First-principles data

## cadmium oxide, thin film exposing the (001) face, around 12 angstroms thick, outermost cadmium swapped out for zinc
revPBE+D3(BJ) results
remark: doubtful
WF: 5.78 eV

## TlTaS3 [Pnma]
r2SCAN results
average volume per atom: 23.8 Å³/atom
measured: volume 22.97 Å³/atom (diffraction)